Simulation summary

| crystal | symmetry | case | method | remark | calculated energy gap [eV] | experiment |
|---|---|---|---|---|---|---|
| TiP-type ZrAs | P63/mmc | - | hybrid DFT (HSE06) | - | 0.00 | band gap = 0 eV (metallic, no gap) |
| BaAs₂B₂O₇ | R32 | - | DD-PBE0 | - | 6.28 | - |
| La₂AlTe | P4/mmm | on the lattice of La2GaTe | DFT-LDA | - | 0.00 | - |
| Al₂PSb | R3m | at 1 GPa | hybrid DFT (HSE06) | - | 1.09 | - |
| Mg₃Zn₃S₂Te₄ | P3m1 | on the lattice of Cd3Zn3S2Te4 | AK13 | - | 1.60 | - |
| half-Heusler ScPtSb | F4̄3m | - | r²SCANh | - | 1.11 | - |
| marcasite FeS₂ | - | at 8 GPa | DFT (PBEsol) | - | 0.96 | - |
| In₃AlP₃N | Pmm2 | - | MGGAC | doubtful: the gap is so narrow that the bands may be crossed or inverted | 0.12 | - |
| Zr₃CN₂ | P6̄2m | - | DFT (PBEsol) | - | 0.00 | - |
| KLa₂NbO₆ | C2/m | - | hybrid DFT (HSE06) | - | 5.31 | - |
| AlB2-type TiB₂ | P6/mmm | -2.25% uniaxial strain along [11-20] | optB86b-vdW | - | 0.00 | unstrained TiB2 (P6/mmm): band gap = 0 eV (a metal, no gap) |
| BaCu₂O₂ | I4₁/amd | at 6 GPa | B3LYP | - | 3.25 | - |
| TiTaCo₂Si₂ | Amm2 | -2.4% biaxial strain in the (010) plane | MS1 | - | 0.00 | - |
| cubic ZnO₂ | - | - | hybrid DFT (HSE06) | - | 4.51 | ZnO2 (Pa-3): band gap = 4.5 eV (nanostructure, optical measurement) |
| SrCa₂Sb₂ | P3̄m1 | - | hybrid DFT (HSE06) | - | 1.76 | - |
| Ir5Pt | P4/mmm | - | MS-B86bl | - | 0.00 | - |
| Ruddlesden–Popper Cs₃Cd₂Cl₇ | - | - | hybrid DFT (HSE06) | - | 3.80 | Cs3Cd2Cl7 (Ruddlesden-Popper n=2, I4/mmm): optical gap = 4.7 eV (nanostructure, diffuse reflectance UV-vis) |
| Cu₃PS₄ | Pmn2₁ | -1.5% biaxial strain in the (010) plane, other dimensions held | hybrid DFT (HSE06) | - | 2.33 | - |
| BaCN2 | R-3m | - | LC-ωPBE | - | 9.19 | - |
| SnPt2Se6 | R-3 | - | HSE06+D3(BJ) | - | 0.93 | - |
| Nb₅Zn | P6̄2m | - | OFR2 | - | 0.00 | - |
| HfNb₃Ta₄Ge₄ | Amm2 | - | hybrid DFT (HSE06) | - | 0.00 | - |
| InGa₃Al₂Sb₆ | Pmm2 | - | hybrid DFT (HSE06) | - | 0.90 | - |
| InGaN₂ | P4̄m2 | -2% biaxial strain in the (100) plane | SCAN0 | - | 2.27 | In0.5Ga0.5N (alloy, wurtzite, P63mc): band gap = 1.75 eV (film, 295 K, optical absorption) |